With r2SCAN+SOC, we obtain for CoTiGe [Pnma, no. 62] a density of states within about 0.4 eV of the Fermi energy of 0.704 states/eV per atom.
With GGA-PBEsol, we obtain for FrCuO2 [Cmcm] a K<sub>0</sub> of 33 GPa.
Calculations on Zn<sub>4</sub>Se<sub>3</sub>Te [Amm2, no. 38] with r2SCAN+D3(BJ) yield a calculated largest energy gap near the Fermi level of 1.333 eV and a calculated ε(lowest unoccupied) − ε(highest occupied) of 1.333 eV.
With HSE12s, we obtain for the (110) surface of Ti2MoPd [Fm-3m] (6.6 Å film) a calculated band gap E<sub>g</sub> of 0.00 eV.
With GGA-PBEsol, we obtain for a neutral S vacancy defect in Bi<sub>2</sub>Sc<sub>2</sub>Sr<sub>2</sub>S [I4/mmm, no. 139] (35-atom simulation cell, with respect to the elemental phases) a ΔE<sub>f</sub> of 3.79 eV.
Calculations on the (100) BiCaS<sub>2</sub>Br surface [C2/m, no. 12] (13.2-Å-thick slab) with HSE yield an electron affinity (EA) of 4.05 eV.
With r²SCAN, we obtain for the (110) surface of LaScPd2 [P4/mmm] (9.5 Å film) a density of states within about 0.2 eV of the Fermi energy of 0.716 states/eV per atom.
With HSE06+D3(BJ), we obtain for substitutional P on the Se site (site 1 of 3) in W<sub>2</sub>Nb<sub>2</sub>S<sub>5</sub>Se<sub>3</sub> [Pm, no. 6] (1 of 6 replaced) a density of states within about 0.4 eV of the Fermi energy of 0.324 states/eV per atom.
With r²SCAN, we obtain for a neutral Co vacancy (next to 12 Co) in TiCo7 [Fm-3m] (32-atom cell) (remark: doubtful) a density of states within about 0.4 eV of the Fermi energy of 0.615 states/eV per atom, a spin polarisation in the vicinity of the Fermi level of -62.49 %, a total spin moment per cell of 40.57 μB and a maximum site-projected spin moment of 2.022 μB.
Calculations on the neutral S self-interstitial in Ga<sub>2</sub>MnS<sub>2</sub>Se<sub>2</sub> [P1, no. 1] (supercell size: 35 atoms) with r²SCAN yield a total spin moment per cell of 25 μB and a maximum site-projected spin moment of 4.406 μB.
With SevenNet-l3i5 (machine-learned potential), we obtain for a neutral Ba vacancy in BaMnRhP2 [I-4m2] (25-atom cell, from the pure elements) a ΔE<sub>f</sub> of 2.14 eV.
With DFT-LDA, we obtain for CuCsSe [Cmcm, no. 63] a hole conductivity effective mass (directional harmonic mean) of 0.586 m₀.
As measured, MnN (θ, tetragonally distorted rocksalt, I4/mmm) has an ordered moment of 3.3 μB (for Mn, 298 K, neutron powder diffraction). Calculations on MnN [Fm-3m] with mBEEF (remark: not the ground state) yield a density of states within about 0.4 eV of the Fermi energy of 0.514 states/eV per atom, a spin polarisation in the vicinity of the Fermi level of 3.95 % and a maximum site-projected spin moment of 3.039 μB.
Calculations on substitutional Ag on the Cu site in In<sub>7</sub>CuLa<sub>2</sub> [P4mm, no. 99] (1 of 4 replaced) with GGA-PBEsol yield a density of states within about 0.4 eV of the Fermi energy of 0.426 states/eV per atom.
Calculations on RuCaSrH<sub>6</sub> [F-43m, no. 216] with HSE yield a density ρ of 3.855 g/cc, an average nearest-neighbor distance of 1.913 Å, a unit-cell edge length a of 7.396 Å, an average distance between Sr and its 12 nearest neighbours of 2.619 Å and an average distance between Ca and its 12 nearest neighbours of 2.619 Å.
With r²SCAN, we obtain for In<sub>6</sub>N<sub>5</sub>As [P31m, no. 157] a V/N of 17.3 A^3/atom.
Calculations on BiCuPd<sub>6</sub> [P4/mmm, no. 123] with HSE yield a density of states within about 0.4 eV of the Fermi energy of 0.590 states/eV per atom.
With GGA-PBEsol, we obtain for K4Cd2PbSn [Amm2] a K<sub>0</sub> of 15 GPa.
With DFT-LDA, we obtain for a neutral N vacancy (next to 2 B) in Al2B4N3P3 [C222] (48-atom cell) (remark: doubtful) a total spin moment per cell of 0.369 μB and a maximum site-projected spin moment of 0.089 μB.
Calculations on a neutral Ge vacancy in La2AuGe [P21/m] (32-atom cell, from the pure elements) with r²SCAN yield a ΔE<sub>f</sub> of 2.30 eV.
Calculations on the (100) surface of Rb2VF2Br4 [I4/mmm] (11.2 Å film) with r²SCAN yield a calculated band gap E<sub>g</sub> of 0.74 eV.
With optB88-vdW, we obtain for the (010) Ga<sub>2</sub>In<sub>4</sub>Sr<sub>3</sub> surface [C2/m, no. 12] (9.7-Å-thick slab) an electron work function of 3.78 eV.
Calculations on Gd substituting for Ti (12-fold site) in Ti5Te4 [I4/m] (1 in 15) with GGA-PBEsol yield a density of states within about 0.4 eV of the Fermi energy of 0.852 states/eV per atom, a spin polarisation in the vicinity of the Fermi level of -2.28 %, a total spin moment per cell of 7.654 μB and a maximum site-projected spin moment of 7.058 μB.
In experiments on undoped ZnSiP2 (I-42d), the band gap is 2.07 eV (experimental pseudodirect gap quoted from Landolt-Börnstein). Calculations on substitutional Ru on the Si site in chalcopyrite zinc silicon phosphide [I-42d, no. 122] (x_Ru = 6.25%) with DD-r2SCANH yield a calculated largest energy gap near the Fermi level of 1.644 eV and a calculated ε(lowest unoccupied) − ε(highest occupied) of 1.644 eV.
Calculations on the (100) PdBaGe<sub>3</sub> surface [I4mm, no. 107] (9.1-Å-thick slab) with HSE12s (remark: doubtful: it includes the strain energy of another functional's geometry) yield a surface energy σ of 0.73 J/m2.
With vdW-DF-C09, we obtain for Zn<sub>2</sub>PdZr<sub>2</sub> [P4/mbm, no. 127] a density of states within about 0.2 eV of the Fermi energy of 0.761 states/eV per atom.
Calculations on tetragonal scheelite bismuth vanadate with r2SCAN+rVV10 yield a calculated largest energy gap near the Fermi level of 2.369 eV and a calculated ε(lowest unoccupied) − ε(highest occupied) of 2.369 eV.
Calculations on PdTi<sub>10</sub>Sb<sub>5</sub> [C2, no. 5] with r2SCAN+SOC yield a density of states within about 0.4 eV of the Fermi energy of 0.857 states/eV per atom.
With r2SCAN+SOC, we obtain for the (110) Ti<sub>2</sub>HfC<sub>2</sub>N surface [I4mm, no. 107] (4.4-Å-thick slab) a surface energy σ of 1.72 J/m2.
With HSE12s, we obtain for the (001) AlRu<sub>6</sub>Ti<sub>5</sub> surface [Immm, no. 71] (12.9-Å-thick slab) a density of states within about 0.2 eV of the Fermi energy of 0.384 states/eV per atom.
With SevenNet-0 (machine-learned potential), we obtain for Mn<sub>2</sub>Fe<sub>3</sub>VGe<sub>2</sub>N<sub>2</sub> [Fmm2, no. 42] a V/N of 11.1 A^3/atom.
With r²SCAN, we obtain for InAgMg<sub>2</sub>Ba [I4mm, no. 107] a ΔH<sub>f</sub> of -0.29 eV/atom.